DFT-LDA gives Ag substituting for Sr in orthorhombic SrSnO3 in Pnma (1 in 8) a calculated largest spacing between adjacent energy levels near the Fermi level of 1.669 eV and a calculated gap between the highest occupied and lowest unoccupied levels of 0.114 eV. In experiments on undoped SrSnO3 (Pnma), the band gap is 3.9 eV (powder, 295 K, UV-Vis-NIR reflectance).

r²SCAN predicts that rhombohedral La2YSc in #160 has an a-axis lattice constant of 3.617 Å, a unit cell dimension c of 34.71 Å, a density ρ of 5.216 g/cm^3, a nearest-neighbor distance averaged over all atoms of 3.493 Å and a separation of the closest pair of atoms of 3.437 Å.

HSE predicts that a (1 1 0)-oriented tetragonal Fe5Pt3PdNi surface in #99 (5.6 Å thick) has an electron work function of 4.68 eV.

optPBE-vdW gives hexagonal TaVB4 in #191 an electronic DOS in a window of about ±0.2 eV centered on the Fermi energy of 0.405 states/eV per atom.

HSE predicts that a (1 1 0)-oriented tetragonal Ni2GaSi surface in #123 (3.9 Å thick) has a calculated band-gap energy of 0.00 eV.

HSE gives a neutral Nb vacancy (site 1 of 5) in TaNb7AsP7 in P2 (32-atom cell, from the pure elements) (remark: doubtful: it includes the strain energy of another functional's geometry) an energy of formation of 5.33 eV.

r²SCAN predicts that a Nb_W center in tetragonal ordered Mo0.5W0.5O3 in #99 (site fraction 1/4) has an a-axis lattice constant of 5.318 Å, a unit cell dimension c of 4.027 Å, a mean dopant-site bond length (CN = 5) of 1.932 Å and a volume change per atom of 1.190 %.

optPBE-vdW gives monoclinic NiCo2Se4 in #12 a calculated band-gap energy of 0.00 eV.

r²SCAN predicts that cubic PdNiSb in #216 has an electronic DOS in a window of about ±0.2 eV centered on the Fermi energy of 0.609 states/eV per atom and a mean Fermi speed of 7.107 10⁵ m/s.

r²SCAN predicts that a (10-10) film of Mg3Y3Zn2Al (about 13 Å thick (on the ordered crystal's own axes)) has a calculated band-gap energy of 0.00 eV.

HSE predicts that a (0 1 0)-oriented monoclinic Li3SbO4 surface in #13 (12.2 Å thick) has an IP of 7.41 eV.

optPBE-vdW predicts that a (1 0 1)-oriented tetragonal La2Sc4Ge3O2 surface in #139 (12.6 Å thick) has an electronic DOS in a window of about ±0.2 eV centered on the Fermi energy of 0.712 states/eV per atom.

GGA-PBEsol gives the (010) surface of Y6BiSe5 in C2/m (12.3 Å film) a surface energy per unit area of 0.98 J/m2.

vdW-DF2 predicts that a (1 0 0)-oriented tetragonal YPd3Au4 surface in #139 (10.2 Å thick) has an electronic DOS in a window of about ±0.2 eV centered on the Fermi energy of 0.418 states/eV per atom.

r²SCAN+D3(BJ) predicts that a neutral P_i center in tetragonal CsCaP in #129 (supercell size: 48 atoms) has a net spin magnetic moment per cell of 1 μB and a maximum site-projected spin moment of 0.195 μB.

r²SCAN predicts that the (100) surface of Ni3Ge in I4/mmm (3.6 Å film) has an electron work function of 4.75 eV.

r²SCAN predicts that a Ga_Ta center (6-fold site) in ε-TaN in #189 (site fraction 1/18) has a substitution energy of 4.36 eV.

MS1 gives a neutral La vacancy in KLaFe2O6 in P4/mmm (40-atom cell, from the pure elements) (remark: doubtful: it includes the strain energy of another functional's geometry) an energy of formation of 11.61 eV.

HSE gives rhombohedral Mg4Pt2PdAg in #166 a calculated band-gap energy of 0.00 eV.

r²SCAN predicts that a (10-10)-oriented rhombohedral BaZrO3 surface in #167 (3.4 Å thick) has a surface energy per unit area of 1.02 J/m2.

r²SCAN predicts that monoclinic KCeSiS4 in #4 has a calculated largest spacing between adjacent energy levels near the Fermi level of 1.473 eV and a calculated gap between the highest occupied and lowest unoccupied levels of 0.980 eV. Experimentally, it has a band gap of 2.68 eV (powder, diffuse reflectance).

r²SCAN+rVV10 gives a (0 1 0)-oriented monoclinic Si surface in #11 (H-passivated thin film, t = 3.8 Å) an IP of 5.77 eV.

r²SCAN gives a sheet of Zr6PS9Te2 (middle pair) an a-axis lattice constant of 12.95 Å, a unit-cell edge length b of 22.54 Å, a thickness d from the bottommost to the topmost atom of 3.543 Å and a closest separation of the P atom pair of 5.530 Å.

HSE gives CaFe2Si2 in Fmmm (remark: doubtful: the cell isn't fully relaxed) a net spin moment of 0.93 μB/atom.